| Crystal | Space group | Case | Theory | Remark | Result | observed |
|---|---|---|---|---|---|---|
| Al₄Se₃S | Pm, No. 6 | - | PBE0@PBE | - | calculated minimum vertical band gap 2.560 eV | - |
| Sc₂Ti₂O₇ | C2/m, No. 12 | +0.75% biaxial strain in the (010) plane | DFT-PBEsol | - | volume 13.1 Å3/atom | - |
| Tl₄Ga₄SSe₇ | Pm, No. 6 | +3% biaxial strain in the (001) plane, other dimensions held | r2SCAN+rVV10 | - | energy relative to the unstrained structure 13.49 meV atom⁻¹; ⟨σ_∥⟩ (tension positive) 2.504 GPa | - |
| SnS₂ | Fd3̄m, No. 227 | - | MACE-MPA-0+D3(BJ) (machine-learned potential) | - | E_f -0.56 eV per atom | SnS2 (hexagonal, P-3m1): formation enthalpy = -153.6 kJ/mol (298.15 K) |
| NbSiCSn | Cm | - | DFT-PBEsol | - | volume 16.0 Å3/atom | - |
| RuO4 | C2/c | +1.5% biaxial strain in the (100) plane | DFT-r2SCAN | - | effective mass of electrons 2.44 m_e | - |
| GeHfO₄ | P4̄2₁m, No. 113 | - | DFT-PBEsol | - | volume 10.9 Å3/atom | GeHfO4 (I41/a): volume = 10.34 Å³/atom (diffraction) |
| CrAsS4 | - | sheet, +1.5% biaxial strain in its plane | LDA+U | not the ground state | magnetic moment per atom 0.50 Bohr magnetons per atom | - |
| SnGeC₂ | Cm, No. 8 | +0.5% biaxial strain in the (001) plane | optB88-vdW | - | direction-averaged hole mass m_h (harmonic mean) 0.368 m_e | - |
| Sc3Tl | Pm-3m | - | DFT-PBE | - | D_calc 6.032 g/cm3; mean NN distance 3.208 Å; length of lattice vector a 4.537 Å; mean distance between the scandium site and the 12 closest atoms 3.208 Å | - |
| MoMnB8 | P2/m | - | WC | doubtful: it includes the strain energy of another functional's geometry | E_f -0.28 eV per atom | - |
| SrNi₃As | P4/nmm, No. 129 | - | DFT-PBE | - | magnetic moment per atom 0.00 Bohr magnetons per atom | - |
| In₂GaAlO₆ | Cm, No. 8 | -1.2% biaxial strain in the (100) plane | mBJ | doubtful | direction-averaged hole mass m_h (harmonic mean) 2.078 m_e | - |
| SrPbZr₂O₆ | Pmm2, No. 25 | -0.8% biaxial strain in the (010) plane | DFT-HSE06 | - | calculated electronic band gap 4.70 eV | - |
| TiNbCN | P4/mmm, No. 123 | on the lattice of ZrNbCN | DFT-r2SCAN | - | density of electronic states g(E) within roughly 0.2 eV on either side of the Fermi level 0.425 states/eV per atom; Fermi-surface average of v_F 6.799 10⁵ m/s | - |
| TaGeC2 | P3m1 | P3m1 order with 12% unlike pairs | MACE-MPA-0 (machine-learned potential) | - | relative energy vs. P63mc ordering -83.34 meV atom⁻¹ | - |
| FeNbSe₄ | - | nanosheet | DFT-PBE | - | mean NN distance 2.454 Å; vertical height h between the lowest and highest atoms 3.381 Å; length of lattice vector a 3.419 Å; lattice parameter b 5.638 Å; mean distance between the niobium site and the 6 closest atoms 2.577 Å | - |
| Hf₃Nb₃C₅ | Cm, No. 8 | -1% biaxial strain in the (100) plane | DFT-PBE | - | density of electronic states g(E) within roughly 0.4 eV on either side of the Fermi level 0.289 states/eV per atom; energy relative to the unstrained structure 3.638 meV atom⁻¹; ⟨σ_∥⟩ (tension positive) -4.579 GPa | - |
| NdMn₂Si₂ | I4/mmm, No. 139 | +1% uniaxial strain along [001] | PET-OMat-S (machine-learned potential) | - | energy relative to the unstrained structure 0.698 meV atom⁻¹; applied uniaxial stress (σ > 0 for tension) 1.294 GPa | - |
| TiVO₄ | I4̄m2, No. 119 | on the lattice of TiNbO4 | DFT-PBE | - | density of electronic states g(E) within roughly 0.2 eV on either side of the Fermi level 0.621 states/eV per atom; spin polarisation near the Fermi level 99.48 %; max. atomic spin moment m_s 1.022 μ_B | - |
| PbO | - | nanosheet, +1% biaxial strain in its plane | MACE-MPA-0 (machine-learned potential) | - | energy relative to the unstrained structure 1.236 meV atom⁻¹; average in-plane stress (tensile positive) 0.451 N/m | - |
| Ti3Ta5C4 | P3m1 | -0.5% uniaxial strain along [0001] | DFT-PBEsol | - | volume 13.1 Å3/atom | - |
| W₆Fe₂Co₄B | Fd3̄m, No. 227 | - | DFT-PBE | - | length of lattice vector a 10.92 Å | - |
| InVSe4 | Pmn21 | +0.8% biaxial strain in the (001) plane | PBE+D3(BJ) | - | length of lattice vector a 3.493 Å; lattice parameter b 6.792 Å; unit-cell parameter c 11.21 Å; D_calc 6.015 g/cm3; mean NN distance 2.517 Å; shortest V–neighbor distance in the first coordination shell 2.408 Å | - |